Calculated properties

## monoclinic MoO(PO4) [Cc], transition: Néel
HSE06 fit to orders, Monte Carlo results
Néel temperature by the fit to orders in HSE06: 12 K
observed: MoO(PO4) (P4/n): Néel temperature = 16.2 K (by neutron diffraction, on a single crystal)